{"formula": "Fe2 H15 La3", "sg": "R3m, #160", "xc": "r2SCAN meta-GGA", "net moment [μB/atom]": 0.00}
{"formula": "C2 O5 Tl2", "sg": "C2/c, #15", "xc": "r2SCAN meta-GGA", "electronic permittivity by r2SCAN": 3.62}
{"formula": "H2 K1 O4 V1", "sg": "P2_12_12_1, #19", "xc": "HSE06 hybrid DFT", "calculated least direct gap [eV]": 5.33}
{"formula": "Ni3 Sb2 Se2", "sg": "R-3m, #166", "xc": "r2SCAN meta-GGA", "energy of formation [eV/atom]": -0.27}
{"formula": "Ge1 V1 Zr1", "sg": "I4/mmm, #139", "xc": "r2SCAN+rVV10", "energy of formation [eV/atom]": -0.76}
{"formula": "L12 LaPd3", "sg": "Pm-3m, #221", "xc": "GGA-PBE", "energy of formation [eV/atom]": -0.80}
{"formula": "LiOH·H2O", "sg": "C2/m, #12", "xc": "rev-vdW-DF2", "volume [Å³/atom]": 7.6, "measured": "volume = 7.59 Å³/atom (diffraction)"}
{"formula": "Al1 Gd1 Si1", "sg": "P-6m2, #187", "xc": "r2SCAN meta-GGA", "calculated band gap [eV]": 0.00}
{"formula": "CaMgGa", "sg": "P-62m", "xc": "r2SCAN meta-GGA", "net moment [μB/atom]": 0.00}
{"formula": "Ag1 Ba2 Ir3", "sg": "R-3m, #166", "xc": "r2SCAN meta-GGA", "calculated band gap [eV]": 0.00}
{"formula": "zb-SiC layer (thickness d = 8 µm, doping N = 2 × 10¹⁵ cm⁻³)", "xc": "VASP (mBJ)", "remark": "an upper limit", "log10 of the tunnelling current at breakdown [A/cm²]": -20}
{"formula": "Be2 O4 Si1", "sg": "I-42d, #122", "xc": "r2SCAN meta-GGA", "volume [Å³/atom]": 8.1, "measured": "Be2 O4 Si1 (R-3): volume = 8.82 Å³/atom (diffraction)"}
{"formula": "CaYSi2", "sg": "Pmn21", "case": "(120) surface", "xc": "r2SCAN meta-GGA", "work function [eV]": 3.52}
{"formula": "Zn-doped GaSe (10^17.6 cm⁻³) grown at 900 °C with an anion share of 0.9", "xc": "Our DFT code (r2SCAN)", "log10 of the holes per cm³": 17.01, "supersaturation [eV]": -0.368}
{"formula": "WS2, doped with 10^20.7 cm⁻³ Nb, grown at 1100 °C with anion share 1", "xc": "VASP (PBEsol)", "log10 of the holes per cm³": 20.70, "supersaturation [eV]": -0.127}
{"formula": "Ga2 Zr1(001) slab", "sg": "I4_1/amd, #141", "xc": "r2SCAN meta-GGA", "work function [eV]": 3.90}